rev-vdW-DF2 run on ordered Ac2Si0.5Ge0.5I2 (P2/m), +1.2% biaxial strain in the (001) plane (remark: doubtful) finished: directionally averaged hole effective mass (harmonic mean) = 0.460 mₑ
DFT-r2SCAN run on Ca4Sn2S3O5 (Pm), -0.5% biaxial strain in the (001) plane finished: E_strained − E_unstrained = 0.506 meV/atom, average in-plane stress (tensile positive) = -0.777 GPa
DFT-r2SCAN run on delafossite PdCoO2, -1% uniaxial strain along [0001] finished: average strain perpendicular to the loading direction = 0.301 %
GW (G₀W₀@r2SCAN) run on Pb4SnS5 (R-3m), +4.5% shear strain between [11-20] and [1-100] (remark: doubtful: the gap is so narrow that the bands may be crossed or inverted) finished: computed band-gap energy = 0.14 eV [measured: unstrained Pb0.8Sn0.2S (alloy, Pnma): band gap 1.22 eV (295 K, diffuse reflectance)]
DFT (LDA) run on MnRhAs (P-62m), spins parallel finished: total magnetic moment per atom = 1.04 μ_B/atom
AM05 run on Mn3Fe2Pd (P3m1) (remark: not the ground state; doubtful: it includes the strain energy of another functional's geometry) finished: E_form = 0.46 eV/atom
DFT (LDA) run on Cr3Si (Fm-3m) (remark: without LO-TO splitting) finished: highest optical phonon frequency at Γ = 400 cm^-1
DFT-PBEsol run on Hf3TeSeS4, 2D form finished: directionally averaged hole effective mass (harmonic mean) = 0.221 mₑ
DFT-HSE06 run on Zr4FeAl2O (P-3m1) (remark: doubtful: it includes the strain energy of another functional's geometry) finished: E_form = -0.62 eV/atom
DFT-PBEsol run on ScCuPb (P63mc) (remark: without LO-TO splitting) finished: highest optical phonon frequency at Γ = 236 cm^-1
DFT-PBEsol run on RbAgC2 (P42/mmc) finished: bulk elastic modulus = 26 GPa
DFT-PBEsol run on VWCN (P3m1), -1.6% uniaxial strain along [1-100] finished: volume = 9.4 A^3/atom
HSE06+D3(BJ) run on C2H14F4O5TeZr (P-1) finished: computed smallest valence-to-conduction band gap at the same k-point = 5.747 eV
DFT (LDA) run on α-N (Pa-3) finished: computed band-gap energy = 6.66 eV [measured: N2 (Pa-3): optical gap 8.5 eV (film, 6 K, VUV absorption)]
SevenNet-0 (machine-learned potential) run on Cu6GaSb (Pmm2), at 15 GPa finished: volume = 12.4 A^3/atom
MACE-MPA-0 (machine-learned potential) run on TiCr2Ag9 (P4/mmm) finished: stiffness matrix element C44 = 42.33 GPa, Poisson's ratio νH in the Hill approximation = 0.363, longitudinal wave velocity of the polycrystalline aggregate = 3.748 km/s, vt (polycrystal) = 1.737 km/s, θD from the mean sound velocity = 222.8 K
DFT-HSE06 run on CaInAlSe4 (I-4) finished: volume = 29.9 A^3/atom
DFT-PBEsol run on Sc4AlSiNO8 (P21/c) (remark: doubtful) finished: directionally averaged hole effective mass (harmonic mean) = 3.533 mₑ
PET-OMAD-S (machine-learned potential) run on InAlS2 (C2/m) (remark: doubtful: it includes the strain energy of another functional's geometry) finished: total-energy difference E − E_I4/mcm = 51.04 meV/atom
mTASK run on Mg3MnO4 (Cmmm) finished: largest atomic spin magnetic moment = 4.609 μ_B
optB88-vdW run on C29H23OP (Cc) finished: computed band-gap energy = 3.45 eV
DFT-r2SCAN run on Ag2O3 (Fdd2), +2% biaxial strain in the (100) plane finished: lattice parameter a = 10.35 Å, b = 13.18 Å, lattice constant c = 3.755 Å, ρ = 6.840 g/cc, average nearest-neighbour interatomic distance = 1.989 Å, smallest first-neighbour distance of silver = 1.962 Å [measured: Ag2O3 (Fdd2): a = 10.49, b = 12.869, c = 3.664 Å (diffraction, on the paper's own axes); unstrained Ag2O3 (Fdd2): density 7.084 g/cm³]
DFT-r2SCAN run on InSe, sheet, -0.8% uniaxial strain along a shortest lattice vector finished: E_strained − E_unstrained = 0.405 meV/atom, uniaxial stress as force per unit width (positive for tension) = -0.440 N/m
WC run on MgCd2Te3 (C222), C222 order with 13% unlike pairs (remark: doubtful: it includes the strain energy of another functional's geometry) finished: energy relative to the C2 ordering = -1.452 meV/atom